Computed values

Crystal; Symmetry; Case; Functional; Volume per atom [A^3/atom]; expt.
CaZn4O5; C2/m; -; r2SCAN meta-GGA; 10; -
Ca3MoO6; C2/m; -; r2SCAN meta-GGA; 13; -
Ba2AgO2F; R-3m; -; r2SCAN+rVV10; 22; -
ZnAl2B6; P6/mmm; -; HSE06 hybrid DFT; 9; -
aluminum nitride; P42/mnm; -1% biaxial strain in the (110) plane; r2SCAN meta-GGA; 11; unstrained AlN (P63mc): volume 10.43 Å³/atom (diffraction)
B3NP2; Imm2; +3% uniaxial strain along [010]; PET-MAD-S 1.6 (machine-learned potential); 10; -
In2Ga2PSb3; R3m; -; DFT (PBEsol); 29; -
BaSrCa2O2S2; P3m1; -; HSE06 hybrid DFT; 25; -
GeSi2; Imma; at 4 GPa; rMS-RPBEl; 20; -
LaTiPt2Zn; I-4m2; +2.25% biaxial strain in the (100) plane; HSE06 hybrid DFT; 20; -
HgScAu2Si2; P-6m2; -; OFR2; 18; -
Mg2Hg2Se3Te; P3m1; -; DFT-LDA; 28; -
KHI2; C2/c; -; rVV10; 37; -
HfZrMoCu; F-43m; -; r2SCAN meta-GGA; 18; -
CdPtSn2O6; Cmmm; at 6 GPa; rev-vdW-DF2; 12; -
Sr2MnSnO6; I4/m; -; r2SCAN meta-GGA; 12; -